Computed values

formula & space group & system & experiment & functional & remark & volume [Å³/atom] \\
\hline
Y2CrNiGe4 & #38 & - & - & vdW-DF2 & not the ground state & 20.6 \\
SiSn & F-43m & +1.5% biaxial strain in the (111) plane & - & PET-OMat-S (machine-learned potential) & - & 28.7 \\
UNi4Al & #216 & - & - & DFT-PBEsol & - & 13.0 \\
CsRbAgBi & #38 & - & - & SCAN & - & 42.0 \\
Sr2SiPtO6 & #87 & - & - & WC & - & 11.2 \\
TiNbPt10 & #12 & - & - & DFT (r2SCAN) & - & 15.4 \\
Sn2SSe3 & #156 & - & - & r2SCAN+D3(BJ) & - & 24.5 \\
Ca2FePtO6 & R-3 & - & - & DFT (r2SCAN) & - & 11.3 \\
SnGe4Si7 & #8 & -2% biaxial strain in the (010) plane & - & DFT (r2SCAN) & - & 21.4 \\
EuNi2In2 & #12 & - & - & PET-OMat-S (machine-learned potential) & - & 20.8 \\
Ti3Ir3Ge2Si & #189 & - & - & PET-OMat-S (machine-learned potential) & - & 15.1 \\
NaCN & #9 & at 0.5 GPa & - & SOGGA & - & 15.8 \\
NaYbSe2 & P63/mmc & - & NaYbSe2 (R-3m): volume 24.67 Å³/atom (298 K, diffraction) & DFT (r2SCAN) & - & 25.0 \\
AgCu2S2O10 & #12 & -3% uniaxial strain along [010] & - & DFT-PBEsol & - & 11.9 \\
InGaN2 & #166 & - & - & r2SCAN0 & - & 10.8 \\
CsNa2P & #59 & - & - & hybrid DFT (HSE06) & - & 31.9 \\
In3Al2P2As3 & #44 & - & - & DFT (r2SCAN) & - & 25.0 \\
BaGe6 & #63 & - & volume 22.73 Å³/atom (293 K, diffraction) & HSEsol & - & 23.1 \\
MnNi5Ga4 & #123 & at 5 GPa & - & SevenNet-0 (machine-learned potential) & doubtful: it relaxed to a cell whose proportions differ from the given one's by over 8% & 12.1 \\
Hg5SnSe5Te & Pmm2 & - & - & DFT (r2SCAN) & - & 32.0 \\
Mg4ZnS4Se & #1 & - & - & PET-OMat-S (machine-learned potential) & - & 23.2 \\
BeCaO2 & #122 & +1% biaxial strain in the (001) plane & - & DFT-PBEsol & - & 10.1 \\
V2CrMo3Mn6 & #107 & at 4.5 GPa & - & DFT (r2SCAN) & - & 12.1 \\
SiH3BrClF & #62 & - & - & r2SCAN+rVV10 & - & 17.7 \\